DFT results

NiPdAuZn3 in I4/mmm, -0.75% biaxial strain in the (110) plane by r2SCAN → density of states within about 0.4 eV of the Fermi energy 0.314 states/eV per atom, E(ε) − E(0) 0.650 meV/atom, average in-plane stress (tensile positive) -1.129 GPa
orthorhombic Fe<sub>6</sub>Ge<sub>6</sub>Ti in No. 71 by PBEsol → density of states within about 0.4 eV of the Fermi energy 0.995 states/eV per atom, spin polarization near the Fermi level -38.96 %, maximum site-projected spin moment 1.380 μ_B; vs observed: Fe6Ge6Ti (P6/mmm): ordered moment 1.68 μB (for Fe, 2 K, powder neutron diffraction)
Mn7Fe2O6 in C2/m by HSE06 (remark: doubtful: the run may have ended in a false, metastable or unconverged electronic or spin state) → density of states within about 0.4 eV of the Fermi energy 0.136 states/eV per atom, spin polarization near the Fermi level -37.77 %, maximum site-projected spin moment 4.063 μ_B
tetragonal Ba<sub>7</sub>Bi<sub>2</sub>FeO<sub>2</sub> in No. 139 by PBEsol (remark: doubtful) → density of states within about 0.4 eV of the Fermi energy 0.762 states/eV per atom, spin polarization near the Fermi level -46.81 %
Ti5Ga6 in Cmmm by mBEEF → density of states within about 0.4 eV of the Fermi energy 0.644 states/eV per atom
trigonal AlHf<sub>2</sub>MgNi<sub>4</sub> in No. 162 by PBEsol → density of states within about 0.4 eV of the Fermi energy 0.644 states/eV per atom, energy relative to the P-3m1 ordering -1.712 meV/atom
CaPbCu4O6 in Pmm2 by PBEsol → density of states within about 0.4 eV of the Fermi energy 0.320 states/eV per atom
CuMoSe4 in P-1 by LDA+U → density of states within about 0.4 eV of the Fermi energy 0.507 states/eV per atom
monoclinic MoReSe<sub>4</sub> in No. 11 by rev-vdW-DF2 → density of states within about 0.4 eV of the Fermi energy 0.344 states/eV per atom
monoclinic In<sub>4</sub>PbPd<sub>6</sub>Sn in No. 12, +0.5% (100) biaxial strain by PBEsol → density of states within about 0.4 eV of the Fermi energy 0.320 states/eV per atom, E(ε) − E(0) 0.438 meV/atom, average in-plane stress (tensile positive) 0.810 GPa
TaCoTe2 in P21/c, at 6 GPa by LDA → density of states within about 0.4 eV of the Fermi energy 0.732 states/eV per atom
monoclinic Hf<sub>2</sub>Ni<sub>2</sub>Pd<sub>2</sub>Sb<sub>4</sub>Ti in No. 6, pressure: 8 GPa by r2SCAN → density of states within about 0.4 eV of the Fermi energy 0.350 states/eV per atom
UPd2Si2 in I4/mmm, +2.4% biaxial strain in the (001) plane by LDA (VWN) → density of states within about 0.4 eV of the Fermi energy 1.614 states/eV per atom, maximum site-projected spin moment 1.853 μ_B; vs observed: unstrained UPd2Si2 (I4/mmm): ordered moment 2.3 μB (for U)
TaVCo in P4/nbm by r²SCAN+rVV10 → density of states within about 0.4 eV of the Fermi energy 1.008 states/eV per atom
RhSn4 in P3121 by r2SCAN → density of states within about 0.4 eV of the Fermi energy 0.285 states/eV per atom
monoclinic Au<sub>4</sub>V in No. 12, [010], [100] shear strain component = +3.6% by HSE06 → density of states within about 0.4 eV of the Fermi energy 0.230 states/eV per atom, E(ε) − E(0) 4.494 meV/atom, shear stress τ 2.295 GPa